Simulation summary

crystal  symmetry  case  experimental value  functional  remark  result
NbWS2Te2  No. 156  -  -  PBE+D3(BJ)  doubtful  density of states within about 0.4 eV of the Fermi level 0.463 states/eV per atom
Rh-Pt compound RhPt  No. 129  2:2 superlattice  -  PW91  -  density of states within about 0.4 eV of the Fermi level 1.545 states/eV per atom
Ni-Cu compound NiCu  No. 164  -  -  DFT-PBEsol  -  density of states within about 0.4 eV of the Fermi level 1.018 states/eV per atom; spin polarisation near the Fermi level -52.21 %; largest spin moment on one atom 0.523 μB
Zr4CN3  No. 12  -  -  LDA (VWN)  -  density of states within about 0.4 eV of the Fermi level 0.297 states/eV per atom
α-titanium  -  -  plasma energy = 2.52 eV (Drude fit by eye to infrared optical constants)  DFT-PBEsol  -  density of states within about 0.4 eV of the Fermi level 1.207 states/eV per atom; Drude plasma energy (mean over directions) 3.952 eV; Drude plasma energy (in the basal plane) 3.897 eV; Drude plasma energy (along c) 4.059 eV; resistivity times mean free path, ρλ (mean over directions) 11.33 10⁻¹⁶ Ω m²; resistivity times mean free path, ρλ (in the basal plane) 12.45 10⁻¹⁶ Ω m²
zirconium tungsten tin selenide (ZrWSn2Se8)  No. 12  -  -  DFT-r2SCAN  -  density of states within about 0.4 eV of the Fermi level 0.415 states/eV per atom
Co2NiPtGe2Si2  Pmm2  1 + 1 superlattice  -  optB88-vdW  doubtful  density of states within about 0.4 eV of the Fermi level 0.484 states/eV per atom; spin polarisation near the Fermi level -20.21 %
A15 triniobium germanide  No. 223  -  -  DFT-r2SCAN  doubtful  density of states within about 0.4 eV of the Fermi level 0.993 states/eV per atom
PtAg2Au2  P2/c  2 + 2 superlattice  -  DFT-PBEsol  -  density of states within about 0.4 eV of the Fermi level 0.367 states/eV per atom
Heusler Co2MnTi  -  -  -  DFT-PBEsol  -  density of states within about 0.4 eV of the Fermi level 0.583 states/eV per atom; spin polarisation near the Fermi level 46.32 %; largest spin moment on one atom 3.046 μB
Hf4CN3  C2/m  -  -  DFT-r2SCAN  -  density of states within about 0.4 eV of the Fermi level 0.250 states/eV per atom
Zr2MoWGe4Si4  No. 25  1:1 superlattice  -  DFT-r2SCAN  -  density of states within about 0.4 eV of the Fermi level 0.350 states/eV per atom
Nb4CNO2  R-3m  1 + 1 superlattice  -  DFT-PBEsol  -  density of states within about 0.4 eV of the Fermi level 0.440 states/eV per atom
platinum nickel palladium germanide (Pt2NiPdGe4)  No. 6  1:1 superlattice  -  LDA (VWN)  -  density of states within about 0.4 eV of the Fermi level 0.326 states/eV per atom
Pt  Fm-3m  -  -  DFT (LDA)  doubtful  density of states within about 0.4 eV of the Fermi level 1.456 states/eV per atom
hafnium tungsten nitride (HfWN2)  No. 187  -  -  DFT-PBEsol  -  density of states within about 0.4 eV of the Fermi level 0.320 states/eV per atom
lanthanum yttrium germanide (LaYGe4)  No. 191  1:1 superlattice  -  DFT-r2SCAN  -  density of states within about 0.4 eV of the Fermi level 0.473 states/eV per atom
GaAlNAs  No. 156  -  -  SCAN  -  density of states within about 0.4 eV of the Fermi level 0.123 states/eV per atom
TiMo2RuN2  Imm2  -  -  LAK  -  density of states within about 0.4 eV of the Fermi level 0.496 states/eV per atom
AuBiPCl  No. 160  -  -  DFT (LDA)  -  density of states within about 0.4 eV of the Fermi level 0.506 states/eV per atom
FeCoB2  Pmn21  -  -  DFT-PBEsol  -  density of states within about 0.4 eV of the Fermi level 0.687 states/eV per atom; spin polarisation near the Fermi level -48.87 %; largest spin moment on one atom 1.210 μB
zinc cadmium oxide (ZnCdO2)  No. 123  -  -  DFT-PBEsol  -  density of states within about 0.4 eV of the Fermi level 0.042 states/eV per atom
hafnium zirconium titanium silicide (HfZrTi2Si4)  No. 6  1:1 superlattice  -  DFT-PBEsol  -  density of states within about 0.4 eV of the Fermi level 0.362 states/eV per atom
TiSeTe  No. 156  -  -  DFT-PBEsol  -  density of states within about 0.4 eV of the Fermi level 0.443 states/eV per atom